HfSnS4 (Imma), -2.25% biaxial strain in the (010) plane / MACE-MPA-0 (machine-learned potential) / volume 23.2 Å^3/atom
iron(III) arsenate (#63) / PET-OMat-S (machine-learned potential) / volume 12.2 Å^3/atom [observed: FeAsO4 (P21/c): volume = 12.36 Å³/atom (diffraction)]
beta-antimony(III,V) oxide (#15), +3% strain applied along the [100] axis / PBE+D4 / volume 13.5 Å^3/atom [observed: unstrained SbO2 (C2/c): volume = 12.66 Å³/atom (diffraction)]
fcc nickel / PBEsol / volume 10.4 Å^3/atom [observed: volume = 10.94 Å³/atom (diffraction)]
WMoO6 (P4mm), -1% biaxial strain in the (001) plane / PBEsol / volume 13.8 Å^3/atom
beta1-Cu₃Al (#225) / PET-OMat-S (machine-learned potential) / volume 12.4 Å^3/atom
HgZnTe2 (R3m) / PBEsol / volume 31.2 Å^3/atom
ordered GeS₀.₅Se₁.₅ (#5), ε_biax = -1.2% in the (001) plane / r2SCAN / volume 26.8 Å^3/atom